DFT results

monoclinic W4Se7Te (Pm, monoclinic), -1.6% biaxial strain in the (001) plane by PET-OMat-S+D3(BJ) (machine-learned potential) → volume 20.1 Å³/atom
hexagonal In2GaAlSe6 (P-6m2, hexagonal) by PW91 → volume 25.4 Å³/atom
rhombohedral SnSi4C5 (R3m, rhombohedral) by PET-OMat-S (machine-learned potential) → volume 11.6 Å³/atom
hexagonal WP (P63mc, hexagonal) by DFT (PBEsol) → volume 15.8 Å³/atom [experimental value: WP (Pnma): volume 14.39 Å³/atom (diffraction)]
tetragonal Ba2FeNbO6 (P4/mmm, tetragonal), +2.4% biaxial strain in the (001) plane by CHGNet 0.3.0 (machine-learned potential) → volume 14.4 Å³/atom
hexagonal Ti3C2Si (P63/mmc, hexagonal), +1.6% biaxial strain in the (0001) plane by DFT (PBE) → volume 12.4 Å³/atom [experimental value: unstrained Ti3C2Si (P63/mmc): volume 11.96 Å³/atom (diffraction)]
rhombohedral In2PSb (R3m, rhombohedral), -1% biaxial strain in the (0001) plane by DFT (PBE) → volume 30.9 Å³/atom
orthorhombic CdZn3S4 (Amm2, orthorhombic) by DFT (PBE) → volume 21.5 Å³/atom
CdZnO2 (P-4m2), +0.5% biaxial strain in the (100) plane by DFT (PBE) → volume 14.6 Å³/atom
trigonal Cd2SeTe (P3m1, trigonal) by MS2 → volume 31.3 Å³/atom
wurtzite InSb (P63mc, hexagonal) by DFT-LDA → volume 33.8 Å³/atom [experimental value: InSb (F-43m): volume 33.85 Å³/atom (diffraction)]
NbP (I41md) by MS2 → volume 15.8 Å³/atom
trigonal Se (P3121), -1% uniaxial strain along [11-20] by PBE+D3(BJ) (remark: doubtful: it relaxed to a cell whose proportions differ from the given one's by over 8%) → volume 24.3 Å³/atom [experimental value: unstrained Se (P3121): volume 26.10 Å³/atom (diffraction)]
Ge2SeTe (R-3m) by DFT (PBEsol) → volume 23.6 Å³/atom
rhombohedral MgB2ZrO6 (R-3, rhombohedral) by DFT (PBE) → volume 10.2 Å³/atom
rhombohedral Au5Sn (R32, rhombohedral), +0.8% biaxial strain in the (10-10) plane by DFT-LDA → volume 17.5 Å³/atom [experimental value: unstrained Au5Sn (R32): volume 17.88 Å³/atom (diffraction)]
monoclinic GeSi2N4 (Pm, monoclinic), -2.4% biaxial strain in the (100) plane by PET-OMAD-S (machine-learned potential) → volume 10.8 Å³/atom
monoclinic IrPtNi6Si8 (Pm, monoclinic) by GFN1-xTB (tight binding) (remark: doubtful: it relaxed to a cell whose proportions differ from the given one's by over 8%) → volume 14.4 Å³/atom
stishovite (SiO2) by BKS (force field) → volume 7.6 Å³/atom [experimental value: volume 7.77 Å³/atom (300 K, diffraction)]
monoclinic Hf6TaNbC8 (C2/m, monoclinic) by DFT (PBEsol) → volume 11.9 Å³/atom
body-centered cubic Au by DFT (PBE) → volume 18.0 Å³/atom [experimental value: Au (Fm-3m): volume 16.96 Å³/atom (diffraction)]
TaMo3N4 (P2/m) by r2SCAN meta-GGA → volume 10.2 Å³/atom
hexagonal MoSSe (P63mc, hexagonal) by PBE+D3(BJ) → volume 18.4 Å³/atom
trigonal Sn3STe2 (P-3m1, trigonal) by SevenNet-l3i5 (machine-learned potential) → volume 29.8 Å³/atom